We ran PBE on AlInSc₃N₅ in R3m (ε_[11̄00] = +1%, uniaxial) and found that its cell parameter a is 3.200 angstrom, its lattice constant c is 38.45 angstrom, its ρ is 5.100 g cm⁻³, its average nearest-neighbor distance is 2.216 angstrom, its shortest bond length from Sc to its first coordination sphere is 2.228 angstrom and its maximum first-shell bond length around scandium is 2.274 angstrom.

We ran r2SCAN on ZrPt2Si3 in Pmc21 and found that its ρ is 9.605 g cm⁻³, its average nearest-neighbor distance is 2.448 angstrom, its cell parameter a is 3.657 angstrom, its unit cell dimension b is 9.717 angstrom, its lattice constant c is 5.504 angstrom and its average Zr-site bond length (10 nearest neighbors) is 2.872 angstrom.

We ran SevenNet-l3i5 (machine-learned potential) on Ni₂Pd in Immm (biaxially strained by -1% in the (010) plane) and found that its strain energy E_s is 0.959 meV/atom and its direction-averaged in-plane stress σ_ip (positive for tension) is -1.258 GPa.

We ran PBEsol on cubic perovskite SrLiH₃ and found that its E_form is -0.6 eV atom⁻¹.

When SnNbO₄ in Cmmm is calculated with vdW-DF2, the volume per atom is 14 A^3/atom.

Experiment gives unstrained Al2O3 (α, R-3c) a band gap of 8.7 eV (single crystal). When theta-Al₂O₃ in C2/m (biaxially strained by -3% in the (001) plane) is calculated with r2SCAN, the calculated minimum direct band gap is 6.266 eV.

We ran SCAN on CsCl-type FeRh and found that its E_form is -0.3 eV atom⁻¹.

When Cr2Ni3B6 in Amm2 is calculated with PBE, the E_form is -0.3 eV atom⁻¹.

Experimentally, HgTe (F-43m) has a density of 8.1 g/cm³ (zincblende, 300 K) and a = 6.447 Å (diffraction). When coloradoite (HgTe) is calculated with PBEsol, the ρ is 7.875 g cm⁻³, the average nearest-neighbor distance is 2.822 angstrom, the cell parameter a is 6.517 angstrom and the shortest distance between mercury and a neighbouring atom is 2.822 angstrom.

When NbTaC₂ in P4/mmm is calculated with r2SCAN, the bulk modulus K is 325 GPa.

We ran PET-OMat-S (machine-learned potential) on Cd2Zn3S4Se in R3m and found that its E_form is -0.7 eV atom⁻¹.

When a 2D form of Hf₃Se₅Te (-1.2% in-plane biaxial strain) is calculated with PBE, the average nearest-neighbor distance is 2.690 angstrom, the vertical distance between the top and bottom atoms is 3.502 angstrom, the shortest bond length from Hf to its first coordination sphere is 2.656 angstrom and the maximum first-shell bond length around hafnium is 2.904 angstrom.

In experiments on WSSe (alloy, P63/mmc), the optical gap is 1.77 eV (1 layer, micro-photoluminescence peak). When WSSe in P6̄m2 (-2.4% biaxial strain in (0001), no Poisson relaxation) is calculated with HSE06@PBE, the calculated minimum direct band gap is 2.279 eV.

We ran revTPSS on LaLuAl2O6 in Imm2 and found that its calculated bandgap energy is 4.4 eV.

We ran PBEsol on a 2D form of MoS₂ (+0.8% in-plane biaxial strain) and found that its lowest zone-center optical phonon frequency (negative if imaginary) is 283.8 cm-1.

When FeCdSr₂O₄ in I4/mmm (biaxially strained by -2.4% in the (100) plane) is calculated with BLYP, the calculated bandgap energy is 0.0 eV.